We ran DFT-PBE on the neutral point defect V<sub>Se</sub> (site 4 of 6) in a sheet of BiSb<sub>3</sub>Se<sub>6</sub> (20-atom cell, chemical potentials of the pure elements) (remark: doubtful: it includes the strain energy of another functional's geometry) and found that its formation enthalpy is 1.68 eV.
When a neutral Se vacancy (site 2 of 3) in W2SSe3 (P3m1) (24-atom cell, from the pure elements) is calculated with PBE+D3(BJ), the formation enthalpy is 3.14 eV.
When orthorhombic ordered Sn<sub>0.5</sub>Si<sub>0.25</sub>Ge<sub>0.25</sub> (Imm2) is calculated with DFT-PBE, the bulk modulus B<sub>0</sub> is 48 GPa.
When tetragonal BiSbV<sub>2</sub>O<sub>8</sub> (P422) is calculated with DFT (r2SCAN), the theoretical band gap is 1.01 eV.
When the (001) face of cubic Mo (molybdenum) (Im-3m) (9.5 Å thick film) is calculated with DFT-PBE, the mean nearest-neighbor separation is 2.650 Å, the film thickness (nucleus to nucleus) is 7.583 Å and the shortest interatomic distance is 2.624 Å.
When the point defect O<sub>N</sub> (site 5 of 8) in monoclinic GeSi<sub>2</sub>N<sub>4</sub> (Pm) (on 1 of 16 sublattice sites) is calculated with MACE-MPA-0 (machine-learned potential), the substitutional energy is -1.67 eV.
We ran DFT-PBE on the (11-20) hexagonal AgAl surface (P-6m2) (6.0 Å thick film) and found that its specific surface energy is 0.80 J m-2.
We ran DFT-PBEsol on the neutral point defect B<sub>i</sub> in α-elemental boron (R-3m) (48-atom cell, chemical potentials of the pure elements) and found that its formation enthalpy is 4.36 eV.
We ran r²SCAN+rVV10 on the (010) surface of Mo3WSi8 (Immm) (11.7 Å film) (remark: doubtful: it includes the strain energy of another functional's geometry) and found that its specific surface energy is 2.81 J m-2.
When the (001) rocksalt yttrium monobismuthide surface (Fm-3m) (9.5 Å thick film) is calculated with DFT-PBEsol, the electron work function is 3.89 eV.
We ran DFT (LDA) on trigonal ordered Sn<sub>0.25</sub>Si<sub>0.75</sub> (P3) (remark: doubtful: it includes the strain energy of another functional's geometry) and found that its heat of formation is 0.10 eV/atom.
When anticotunnite sodium monosulfide is calculated with DFT-PBEsol, the theoretical band gap is 2.05 eV.
When the point defect S<sub>Br</sub> in cubic Na<sub>3</sub>OBr (trisodium oxybromide) (Pm-3m) (on 1 of 8 sublattice sites) is calculated with DFT-PBE, the lattice parameter along the a axis is 4.597 Å, the ⟨d⟩ from the doped site to its 12 NNs is 3.127 Å and the relative variation of the volume per atom is -0.869 %.
When the (100) orthorhombic YAlGe surface (Cmcm) (4.1 Å thick film) is calculated with DFT (LDA) (remark: doubtful: it includes the strain energy of another functional's geometry), the specific surface energy is 1.37 J m-2.
When the (100) tetragonal Al<sub>5</sub>N<sub>3</sub>As<sub>2</sub> surface (I-4m2) (7.1 Å thick film) is calculated with vdW-DF (remark: doubtful: it includes the strain energy of another functional's geometry), the specific surface energy is 0.95 J m-2.
We ran r²SCAN+rVV10 on the point defect As<sub>Sb</sub> in indium monoantimonide-I (on 1 of 16 sublattice sites) and found that its substitutional energy is -0.20 eV.
When CsCl-type ruthenium monosilicide is calculated with DFT (r2SCAN) (remark: doubtful), the density of states N(E) averaged over approximately E<sub>F</sub> ± 0.4 eV is 0.127 states/eV per atom.
When the (11-20) hexagonal Cr<sub>2</sub>SbTe surface (P-6m2) (8.0 Å thick film) is calculated with hybrid DFT (HSE06) (remark: doubtful: this k-mesh is coarse for a metal), the electron work function is 4.87 eV.
When HfTe2 (Fd-3m) is calculated with CHGNet 0.3.0 (machine-learned potential), the average volume per atom is 33.3 Å^3/atom.
Experimentally, MoS2 (2H monolayer, P63/mmc) has an ionisation energy of 6.02 eV (monolayer, UPS). We ran DFT (LDA) on a sheet of 3R-moly disulfide (3 ML) (remark: doubtful) and found that its VBM depth below vacuum is 5.56 eV.
We ran hybrid DFT (HSE06) on the (11-20) trigonal ordered ZnS<sub>0.5</sub>Se<sub>0.5</sub> surface (P3m1) (3.9 Å thick film) and found that its theoretical E<sub>g</sub> (direct) is 3.967 eV.
We ran DFT-PBEsol on In substituting for Ge in MgGeN2 (P3m1) (under +2% of biaxial strain in the (0001) plane (on the ordered crystal's own axes), 1 in 9) and found that its lattice parameter along the a axis is 3.273 Å, its unit-cell parameter c is 5.363 Å, its mean shortest interatomic distance from the doping site is 2.056 Å and its relative variation of the volume per atom is 0.883 %.
We ran optB88-vdW on a sheet of monoclinic FeTaSe<sub>4</sub> (Cm) (4 ML) (remark: doubtful) and found that its density of states N(E) averaged over approximately E<sub>F</sub> ± 0.2 eV is 0.298 states/eV per atom.
When CaFeCoAs2 (No. 119) is calculated with PW91, the density of states N(E) averaged over approximately E<sub>F</sub> ± 0.2 eV is 0.541 states/eV per atom.